{"compound": "ordered ScCo₂Sn₀.₅Ge₀.₅", "space_group": "P4/nmm", "method": "HISS", "total magnetic moment per atom [μ_B/atom]": 0.78}
{"compound": "beta-Pu₂O₃", "method": "r2SCAN+SOC", "total magnetic moment per atom [μ_B/atom]": 1.94}
{"compound": "FeCo2Ni2Pt", "space_group": "Cm", "method": "OFR2", "total magnetic moment per atom [μ_B/atom]": 1.32}
{"compound": "CoNi5Al", "space_group": "I4mm", "system": "on the lattice of CoCu5Al", "method": "PBEsol", "total magnetic moment per atom [μ_B/atom]": 0.56}
{"compound": "BiTl2FeO6", "space_group": "P1", "system": "spins up-up-down", "method": "HSE06", "total magnetic moment per atom [μ_B/atom]": 0.17}
{"compound": "Au₄V", "space_group": "I4/m", "system": "uud spin arrangement", "method": "LDA", "total magnetic moment per atom [μ_B/atom]": 0.12, "experiment": "Au4V (Ni4Mo type, I4/m): saturation moment per atom 0.184 μB"}
{"compound": "Mn2CrGeS6", "space_group": "R3", "system": "+3% uniaxial strain along [0001]", "method": "SOGGA11", "total magnetic moment per atom [μ_B/atom]": 0.60}
{"compound": "MnS", "space_group": "I4̄m2", "method": "PBEsol", "total magnetic moment per atom [μ_B/atom]": 0.00}
{"compound": "InMn₄Ti", "space_group": "F4̄3m", "method": "MS-B86bl", "remark": "doubtful", "total magnetic moment per atom [μ_B/atom]": 2.13}
{"compound": "Pd2CoSn", "space_group": "F-43m", "method": "SCAN", "total magnetic moment per atom [μ_B/atom]": 0.49}
{"compound": "RuPuB₄", "space_group": "Cmmm", "system": "+1% uniaxial strain parallel to [010]", "method": "PBEsol", "remark": "not the ground state", "total magnetic moment per atom [μ_B/atom]": 0.75}
{"compound": "WMnSe₄", "space_group": "P2/c", "method": "HSE06", "total magnetic moment per atom [μ_B/atom]": 0.51}
{"compound": "UAu2", "space_group": "Cmcm", "method": "HSE06", "total magnetic moment per atom [μ_B/atom]": 1.09}
{"compound": "AlMn₃V₂", "space_group": "P4/mmm", "method": "r²SCAN", "remark": "doubtful", "total magnetic moment per atom [μ_B/atom]": 0.73}
{"compound": "TiCrN₂", "space_group": "Cm", "method": "HSE06", "total magnetic moment per atom [μ_B/atom]": 0.00}
{"compound": "MnPd8", "space_group": "I4/mmm", "system": "-0.5% biaxial strain in the (110) plane", "method": "PBEsol", "total magnetic moment per atom [μ_B/atom]": 0.57}
{"compound": "L10 FePt", "space_group": "P4/mmm", "method": "r2SCAN+rVV10", "remark": "not the ground state", "total magnetic moment per atom [μ_B/atom]": 0.00, "experiment": "net moment 1.7 μB/atom"}
{"compound": "PtFe₃", "space_group": "P2/m", "system": "cell parameters taken from Fe₃Ni", "method": "PBEsol", "total magnetic moment per atom [μ_B/atom]": 1.86, "experiment": "unstrained Fe0.75Pt0.25 (Pm-3m): saturation moment per atom 2.15 μB"}
{"compound": "NiLaO₂", "space_group": "R3̄m", "method": "PBEsol+SOC", "total magnetic moment per atom [μ_B/atom]": 0.25}
{"compound": "GaMn₅", "space_group": "Cmmm", "method": "LDA", "total magnetic moment per atom [μ_B/atom]": 0.54}
{"compound": "Co₃Pt₂Mn", "space_group": "C2/m", "method": "r²SCAN", "total magnetic moment per atom [μ_B/atom]": 1.76}
{"compound": "Al₂Ir₂FeMnTi₂", "space_group": "P4̄m2", "method": "rVV10", "total magnetic moment per atom [μ_B/atom]": 0.11}
{"compound": "MoGeO₄", "space_group": "P4̄2₁m", "method": "TPSS", "total magnetic moment per atom [μ_B/atom]": 0.33}
{"compound": "Mn₃Ge", "space_group": "P6₃/mmc", "method": "PBEsol", "total magnetic moment per atom [μ_B/atom]": 1.11, "experiment": "Mn3Ge (D0_22, I4/mmm): saturation moment per atom 0.23 μB (298 K, composition Mn3.4Ge)"}
{"compound": "Pd₂Ni₅Mn", "space_group": "I4/mmm", "system": "cell parameters taken from MnNi₅Cu₂", "method": "BEEF-vdW", "total magnetic moment per atom [μ_B/atom]": 0.71}
{"compound": "Pd₄Ru₃Fe₈Mn", "space_group": "P4mm", "method": "PBEsol", "remark": "doubtful", "total magnetic moment per atom [μ_B/atom]": 0.91}
{"compound": "CrVO₂", "space_group": "R3̄m", "system": "cell parameters taken from VMoO₂", "method": "SOGGA", "total magnetic moment per atom [μ_B/atom]": 0.72}
{"compound": "UPSe", "space_group": "P4/nmm", "system": "ε = +2.4% along [001], all other strain components zero", "method": "r²SCAN", "total magnetic moment per atom [μ_B/atom]": 0.84, "experiment": "unstrained UPSe (I4/mmm): saturation moment per atom 0.3433 μB (5 K, spontaneous moment from easy-axis magnetisation)"}
{"compound": "Hf2TaV3C4", "space_group": "P-3m1", "system": "on the lattice of Ti2TaV3C4", "method": "optB86b-vdW", "total magnetic moment per atom [μ_B/atom]": 0.18}
{"compound": "MnN", "space_group": "I4/mmm", "system": "biaxial ε_∥ = -2%, (100) plane", "method": "PBEsol+SOC", "total magnetic moment per atom [μ_B/atom]": 0.00}
{"compound": "Al₂CuO₄", "space_group": "P4̄2m", "method": "PBEsol+D3", "total magnetic moment per atom [μ_B/atom]": 0.14}
{"compound": "Ni₅Fe₂Cr", "space_group": "I4/mmm", "system": "biaxial ε_∥ = -3%, (001) plane", "method": "r²SCAN", "remark": "doubtful: it relaxed to a cell whose proportions differ from the given one's by over 8%", "total magnetic moment per atom [μ_B/atom]": 1.53}